Computed values

UPt2Si2 [C2/m] by DFT-r2SCAN → average volume per atom 17.4 Å3/atom; vs lab value: UPt2Si2 (P4/nmm): volume = 17.07 Å³/atom (diffraction)